Simulation summary

Crystal, Space group, Theory, Remark, Result, lab value
CoTiP, "Pnma, #62", r2SCAN, "only rough, in a semimetal", middle principal plasma frequency normalised by the highest 0.94, -
Pb2SeI2, R-3m, "r2SCAN+rVV10, averaged at 300 K", -, average hole effective mass 0.439 m₀, -
LuOBr, P4/nmm, optB86b-vdW, -, density 7.64 g/cm^3; decomposition energy ΔEd (compound minus competing phases) 18 meV per atom, -
AgRb2SbI6, "R-3, #148", r2SCAN+rVV10, -, density 4.74 g/cm^3; decomposition energy ΔEd (compound minus competing phases) 23 meV per atom; E_coh per atom 2.52 eV/atom, -
calcite-type indium borate, -, B3LYP, -, calculated direct band gap 5.21 eV; density 5.36 g/cm^3, -
barium samarium tantalate, "Pn-3, #201", r2SCAN, without LO-TO splitting, highest-frequency Γ mode without LO–TO splitting 818 cm^-1, -
YBiO2Br2, Pmma, r2SCAN+rVV10, -, mean atomic volume 20.5 A^3/atom, -
beta-indium(III) selenide, "R-3m, #166", r2SCAN, -, formation enthalpy -0.66 eV/atom, In2Se3 (hexagonal): formation enthalpy = -343 kJ/mol
ThB2C, "Pmma, #51", PBEsol, -, intrinsic resistivity at 300 K 15.7 uOhm cm, -
Ga2Na2As2O7, "P-3, #147", r2SCAN+rVV10, -, density 3.87 g/cm^3; decomposition energy ΔEd (compound minus competing phases) 6 meV per atom; E_coh per atom 4.48 eV/atom, -
radium carbonate, "P6_3mc, #186", r2SCAN, -, net magnetization 0.00 μB per atom, -
LaCsGeTe4, "P2_1, #4", r2SCAN+rVV10, -, electron effective mass m* 0.68 m₀, -
Rb2Th2P3F, R-3m, G0W0 from r2SCAN, -, minimum direct band gap Eg (G0W0 on r2SCAN) 1.82 eV; lowest direct bandgap relative to the fundamental bandgap (one-shot GW from r2SCAN) 0.13 eV, -
KBa2H2I3, I4/mmm, r2SCAN, -, net magnetization 0.00 μB per atom, -
AlMo2Si2, "I4/mmm, #139", r2SCAN, -, calculated energy gap 0.00 eV, -
thorium oxysulfide, "P4/nmm, #129", r2SCAN, -, mean atomic volume 17.9 A^3/atom, "volume = 17.62 Å³/atom (100 K, diffraction)"